DFT results

compound	symmetry	method	atomic volume [Å³ per atom]	observed
TaSe2	C2/m	r2SCAN+D3(BJ)	22	TaSe2 (P63/mmc): volume 21.67 Å³/atom (diffraction)